Compound, Space group, System, Method, Result, observed
trigonal Mo₃S₃Se₂Te, P3m1, "ε_[1-100] = +0.8%, uniaxial", rVV10, mean atomic volume 20.7 A^3/atom, -
tetragonal AuCuPd₄, P4/mmm, -, PET-MAD-S 1.6 (machine-learned potential), B0 160 GPa, -
CaYPd4Ga2, P-6m2, -, r²SCAN, mean atomic volume 18.9 A^3/atom, -
tetragonal As₄CdSn₂Zn, I-4, at 1.5 GPa, PBE0-1/3, theoretical lowest direct bandgap 1.719 eV, -
CsRb2MgBr5, Immm, -0.75% biaxial strain in the (100) plane, r²SCAN, theoretical band gap 4.49 eV, -
monoclinic AlGaIn₂P₃Sb, Cm, -2% (001) biaxial strain, optB88-vdW, total energy per atom referenced to zero strain 5.817 meV/atom; average in-plane stress (tensile positive) -1.918 GPa, -
tetragonal ordered Ge₀.₅Si₀.₅C, P-4m2, at 4 GPa, r²SCAN, relative volume change -1.823 %, -
rhombohedral AsBi₃Se₆, R3m, -, GW (G0W0@HSE06), theoretical lowest direct bandgap 0.427 eV, -
RuRh2Ag, P3m1, -, GGA-PBEsol, mean atomic volume 14.2 A^3/atom, -
TiVAl6, P4/mmm, -, DFT-LDA, density of electronic states g(E) within roughly 0.2 eV on either side of the Fermi level 0.344 states/eV per atom, -
monoclinic Ca₂O₈Sn₃, C2/m, at 15 GPa, r²SCAN, theoretical lowest direct bandgap 4.154 eV, -
CGaTa₂ MAX phase, -, -2.4% (0001) biaxial strain, HSE, mean atomic volume 13.8 A^3/atom, -
hexagonal lanthanum oxide, -, -, r²SCAN, wavenumber of the lowest-lying optical phonon at the Brillouin zone centre (negative if imaginary) 101.7 cm⁻¹; average κL at 300 K 4.121 W m-1 K-1; lattice thermal conductivity κ⊥ (normal to c) at 300 K 4.177 W m-1 K-1; c-axis lattice thermal conductivity at 300 K 4.008 W m-1 K-1; direction-averaged lattice contribution to the thermal conductivity at 300 K with every element isotopically pure 4.122 W m-1 K-1, -
rhombohedral CsS₂Sc, R-3m, -, r²SCAN, me* 0.55 m₀, -
monoclinic cesium hydrosulfide, P2₁/m, +1% (010) biaxial strain, r²SCAN, longest S–X distance (X = first-shell neighbor) 1.344 Å, -
cubic Ir₃Nb, Pm-3m, -, r²SCAN, mean atomic volume 14.9 A^3/atom, volume = 14.75 Å³/atom (diffraction)